Compound	Symmetry	System	Method	Remark	Result	experiment
CrB-type nickel monoboride	-	-	DFT (r2SCAN)	-	mean density of states in a window of roughly ±0.2 eV centred on E_F 0.270 states/eV per atom; Fermi-surface average of v_F 4.831 10⁵ m/s	-
Pt3AuZn2	P4/mmm	-	BLYP	-	mean density of states in a window of roughly ±0.4 eV centred on E_F 0.316 states/eV per atom	-
nickel dioxide	P6₃mc, no. 186	+1.5% (0001) biaxial strain	r2SCAN+D3(BJ)	without LO-TO splitting	highest Γ-point phonon frequency 676 1/cm	-
LuClI₂	P2₁/m, no. 11	-	r2SCAN+rVV10	doubtful	reciprocal of the direction-averaged inverse hole effective mass 2.034 m₀	-
CuAu-ordered CuInTe2	P-4m2	-	DFT (LDA)	-	volume per atom 28.4 Å³ per atom	CuInTe2 (I-42d): volume = 29.33 Å³/atom (diffraction)
BAl₄As₄Sb	I4̄m2, no. 119	[100]–[001] shear strain: +4.5%	DFT-PBEsol	-	theoretical band gap 0.25 eV	-
Cd2MnI5Cl	Cm	-	optB86b-vdW	-	largest local magnetic moment (spin contribution) 4.353 μ_B	-
CuTa	Pnma, no. 62	-	hybrid DFT (HSE06)	doubtful: it includes the strain energy of another functional's geometry	formation enthalpy 0.24 eV atom⁻¹	-
GeBiSe₃	P3̄1m, no. 162	-	rVV10	-	elastic constant C44 9.46 GPa; frequency of the highest optical mode at Γ in the computed cell 295.3 1/cm; polycrystalline Poisson's ratio ν (Hill average) 0.298	-
Bi₂Se₂Te	Immm, no. 71	-	DFT-PBEsol	-	formation enthalpy -0.23 eV atom⁻¹	Bi2Se2Te (R-3m): formation enthalpy = -128 kJ/mol, or -0.265 eV/atom
hexagonal SnNi₃	-	-	PBEsol+SOC	-	volume per atom 12.4 Å³ per atom	volume = 12.89 Å³/atom (diffraction)
PbCa₄O₅	I4/m, no. 87	-	hybrid DFT (HSE06)	-	volume per atom 14.6 Å³ per atom	-
Li₄Cl₃Br	Pm3̄m, no. 221	+1.2% (001) biaxial strain	PET-OMat-S (machine-learned potential)	-	lowest zone-center optical phonon frequency (negative if imaginary) 66.31 1/cm	-
MnGa2S4	I-4	+1.5% biaxial strain in the (001) plane	DFT-PBEsol	-	lowest zone-center optical phonon frequency (negative if imaginary) 100.3 1/cm	-
Rb₆Cl₂I₃Br	C2, no. 5	-	DFT-PBEsol	-	static ε_r 7.0	-
ZnCaLi₂Rb₂Se₄	C222, no. 21	-	GW (G₀W₀@r2SCAN)	-	theoretical smallest direct gap 4.043 eV	-